Computed values

DFT (PBE) run on O9Sr3Ti2Zr (P4/mmm), +3% (001) biaxial strain finished: out-of-plane strain ε⊥ for the (001) orientation = -1.467 %
DFT (r2SCAN) run on antifluorite GeMg2 finished: volume = 21.4 Å^3/atom
DFT (PBEsol) run on Cd3Ga2O6 (R3m), uniaxial strain ε = +1.5% along [11-20] finished: unit cell dimension a = 3.315 Å, unit cell dimension c = 45.37 Å, ρ = 6.523 g/cm^3, mean distance to the closest neighbouring atom = 2.054 Å, minimum distance from O to its nearest neighbors = 1.919 Å, maximum first-shell bond length around oxygen = 2.207 Å
DFT (PBE) run on CuGa2Gd (Cmmm) finished: ρ = 7.816 g/cm^3, mean distance to the closest neighbouring atom = 2.613 Å, unit cell dimension a = 4.180 Å, unit cell dimension b = 18.00 Å, unit cell dimension c = 4.068 Å, average Cu-site bond length (6 nearest neighbors) = 2.554 Å
DFT (PBE) run on Co5Cu (P-3m1), +1.6% biaxial strain parallel to (0001), zero out-of-plane strain (remark: doubtful) finished: energy relative to the unstrained structure = 8.157 meV/atom
DFT (PBEsol) run on Na2PtH4 (I4/mmm) finished: Hill shear modulus = 13.41 GPa, Hill-averaged Young's modulus = 34.25 GPa, elastic tensor component C11 = 52.24 GPa, elastic tensor component C12 = 10.67 GPa, elastic tensor component C13 = 13.69 GPa
DFT (PBEsol) run on AlB2-type LuB2 (P6/mmm) finished: ρ = 9.999 g/cm^3, mean distance to the closest neighbouring atom = 2.104 Å, unit cell dimension a = 3.213 Å, unit cell dimension c = 3.651 Å, average Lu-site bond length (12 nearest neighbors) = 2.603 Å; vs experimental value: density = 9.76 g/cm³ (AlB2 type, calculated from lattice constants), a = 3.246, c = 3.704 Å (hexagonal)
DFT (PBE) run on Se8Ti3Zr (Cmmm) finished: ρ = 4.999 g/cm^3, mean distance to the closest neighbouring atom = 2.518 Å, unit cell dimension a = 8.897 Å, unit cell dimension b = 8.914 Å, unit cell dimension c = 7.259 Å, average Se-site bond length (3 nearest neighbors) = 2.586 Å
GFN1-xTB (tight binding) run on Ge6Si5Sn (C2), uniaxial strain ε = +2% along [010] finished: volume = 23.9 Å^3/atom
DFT (PBEsol) run on Mg2SnSiO6 (R3), +3% uniaxial strain along [0001] finished: unit cell dimension a = 5.021 Å, unit cell dimension c = 14.03 Å, ρ = 4.737 g/cm^3, mean distance to the closest neighbouring atom = 1.890 Å, minimum distance from Sn to its nearest neighbors = 2.027 Å, maximum first-shell bond length around tin = 2.115 Å
PET-OMAD-S (machine-learned potential) run on zinc-blende AlP (F-43m) finished: volume = 20.5 Å^3/atom
DFT (PBE) run on Ge2O6TiZr (P4/mmm) finished: heat of formation = -1.99 eV per atom
MACE-MPA-0 (machine-learned potential) run on CHgOTi (P3m1), cell parameters taken from HgZrCO finished: lowest zone-centre optic mode frequency (negative when imaginary) = -36.17 cm-1
EAM (force field) run on Co3Ni3Pd (R3) finished: Hill shear modulus = 60.87 GPa, Hill-averaged Young's modulus = 163.2 GPa, elastic tensor component C11 = 276.9 GPa, elastic tensor component C12 = 129.7 GPa, elastic tensor component C13 = 107.2 GPa, elastic tensor component C33 = 295.7 GPa
HSE06@PBE run on In2Si2O7 (Fd-3m) finished: computed minimum direct band gap = 4.246 eV
DFT (PBE) run on Co2Fe2N (P4/mmm), -2.4% (001) biaxial strain finished: N(E) within ~0.2 eV of EF = 0.957 states/eV per atom, near-EF spin polarization = -36.04 %, largest atomic spin magnetic moment = 2.212 Bohr magnetons, average of the two in-plane principal stresses (tension taken as positive) = -10.70 GPa
LDA (VWN) run on AgInCl4 (C2/m), +1.5% biaxial strain in the (100) plane, other dimensions held finished: computed minimum direct band gap = 1.591 eV
PET-MAD-S 1.6 (machine-learned potential) run on As2MoP2W (Cm) finished: Hill shear modulus = 105.5 GPa, Hill-averaged Young's modulus = 257.0 GPa, ν (Hill average) = 0.218, polycrystalline longitudinal elastic wave velocity vl = 5.875 km/s, speed of sound (shear waves, polycrystal) = 3.528 km/s, ΘD (elastic) = 460.6 K
DFT (LDA) run on Ge2NbTa (R-3m) finished: heat of formation = -0.05 eV per atom
HSE06@PBE run on WS2, sheet finished: ionization potential (IP) = 5.91 eV
DFT (LDA) run on Al3As2Sb (Imm2), +3.38% [100]/[001] shear strain (remark: doubtful) finished: effective mass of electrons = 0.33 mₑ
DFT (PBEsol) run on Ga2InN3 (Cm), uniaxial strain ε = -2% along [010] finished: effective mass of electrons = 0.09 mₑ
EAM (force field) run on AgCo (R-3m), under 6 GPa finished: volume = 13.8 Å^3/atom
PET-MAD-S 1.6 (machine-learned potential) run on BiMg2Rb2Sb (P4mm), uniaxial strain ε = -2% along [001] finished: volume = 34.4 Å^3/atom
DFT (PBEsol) run on MoO9W2 (Cmmm), uniaxial strain ε = -1% along [010] finished: volume = 14.9 Å^3/atom
GFN1-xTB (tight binding) run on W7Mo (P-4m2), -1.5% uniaxial strain along [110] finished: volume = 17.8 Å^3/atom
GFN1-xTB (tight binding) run on Co3NiSi8 (C2/m), +1% (001) biaxial strain finished: volume = 14.0 Å^3/atom
MACE-MPA-0 (machine-learned potential) run on In3P2Sb (P3m1) finished: lowest zone-centre optic mode frequency (negative when imaginary) = 37.76 cm-1
PET-OMAD-S (machine-learned potential) run on Al2AsSb (P-4m2) finished: volume = 25.9 Å^3/atom
DFT (r2SCAN) run on GeSi (Amm2) (remark: without LO-TO splitting) finished: highest phonon wavenumber at q = 0 (without LO–TO splitting) = 475 cm-1; vs experimental value: Si0.5Ge0.5 (diamond-type random alloy, Fd-3m): highest zone-centre phonon = 490 cm⁻¹ (film, 300 K, Raman scattering)
rSCAN run on AlCrLa2O6 (R-3) finished: hole conductivity effective mass (directional harmonic mean) = 2.783 mₑ, largest atomic spin magnetic moment = 2.783 Bohr magnetons
DFT (PBEsol) run on As2Ga3P (Cmc21) finished: heat of formation = -0.34 eV per atom